DFT results

## L12 Cu$_3$Au
revPBE results
density of states within about 0.2 eV of the Fermi energy: 0.273 states/eV per atom
Voigt–Reuss–Hill shear modulus: 46.81 GPa
polycrystalline Young's modulus (Hill): 126.9 GPa
C11: 175.4 GPa
C12: 132.3 GPa
C44: 78.16 GPa
experiment: C11 = 187 GPa (L1_2, single crystal, 298 K), C12 = 138.3 GPa (single crystal), C44 = 66.3 GPa (fcc, single crystal, ordered); Cu3Au (fcc, Fm-3m): Young's modulus = 114.74 GPa (polycrystal)

## Ni$_4$GeSi$_3$ (No. 26)
SevenNet-0 (machine-learned potential) results
remark: without LO-TO splitting
top zone-centre optical mode: 357 cm^-1

## 8H-ZnS (P63mc), +3% uniaxial strain along [0001]
DFT (LDA) results
mean atomic volume: 19.2 Å^3/atom
experiment: unstrained ZnS (8-layer polytype, P63mc): volume = 19.71 Å³/atom (diffraction)

## AgNi (No. 194)
DFT-PBEsol results
average Fermi velocity: 2.984 10⁵ m/s
largest atomic spin magnetic moment: 0.222 Bohr magnetons

## titanium nitride fluoride (TiNF) (No. 216)
DFT-HSE06 results
computed minimum direct band gap: 3.818 eV

## hexagonal lanthanum oxide (No. 164), +1% uniaxial deformation along [0001]
PBE+D3(BJ) results
remark: doubtful
effective mass of electrons: 1.50 m_0

## monoclinic NiO6SbV (Cc), same cell size and shape as NiVBiO6
RPBE results
net magnetic moment μ: 0.22 μB/atom

## lanthanum fluoride (LaF$_3$) (No. 62)
HSE06@PBE results
computed minimum direct band gap: 10.29 eV
experiment: LaF3 (P-3c1): optical gap = 10.1 eV (295 K, synchrotron VUV absorption edge)

## HZO (HfZrO$_4$) (No. 115)
HSE06+D3(BJ) results
computed minimum direct band gap: 6.125 eV

## BaFCl (No. 216), 4 GPa
DFT (LDA) results
lowest Γ-point phonon frequency excluding acoustic modes (imaginary reported as negative): 137.7 cm^-1

## Mn$_7$MgO$_8$ (No. 8)
PBE+U results
net magnetic moment μ: 0.31 μB/atom

## Se$_5$Te (No. 5), biaxially strained by +3% in the (010) plane
SevenNet-l3i5+D3(BJ) (machine-learned potential) results
strain energy: 6.594 meV atom⁻¹
mean in-plane stress σ$_∥$ (positive = tensile): 1.298 GPa

## ScIn$_3$N$_4$ (No. 156), at the lattice parameters of In$_3$AlN$_4$
PBEsol0 results
computed electronic band gap: 2.36 eV

## hexagonal ReS2Te2V (P-6m2), at 1 gigapascals
rev-vdW-DF2 results
mean atomic volume: 20.8 Å^3/atom

## TiHfSe$_4$ (No. 115)
PET-OMat-S (machine-learned potential) results
remark: without LO-TO splitting
top zone-centre optical mode: 237 cm^-1

## GeSi2N4 (Pm), +3.38% shear strain between [001] and [010]
GFN1-xTB (tight binding) results
computed electronic band gap: 3.95 eV